[DFT (r2SCAN)] Li4HfSc5 (P4/mmm), on the lattice of Sc5HfCu4: B0 = 75 GPa
[hybrid DFT (HSE06)] RhBa4P (C2/m): computed energy band gap = 0.00 eV
[DFT (PBEsol)] GaAsO4 (C2221): B0 = 16 GPa
[PBEsol+SOC] Fe3N (P6322), spins parallel: largest local spin magnetic moment μ_spin = 1.932 μ_B, largest single-atom μ_orb (magnitude) = 0.038 μ_B [measured: Fe3N (P6322): ordered moment = 2 μB (powder, for Fe, SQUID magnetometry)]
[hybrid DFT (HSE06)] GaCu2AsSe4 (I-4): formation energy per atom = -0.31 eV per atom
[B3LYP] C7H5Br2NO2 (P-1), at 3 GPa: computed minimum direct energy gap = 4.126 eV
[HSE06+D3(BJ)] S8O (Pca21), at 4 GPa: computed minimum direct energy gap = 3.067 eV
[hybrid DFT (HSE06)] K3SeO4F (P-43m): mass per unit volume = 2.692 g/cm³, average nearest-neighbor distance ⟨dNN⟩ = 2.143 angstrom, unit-cell edge length a = 5.564 angstrom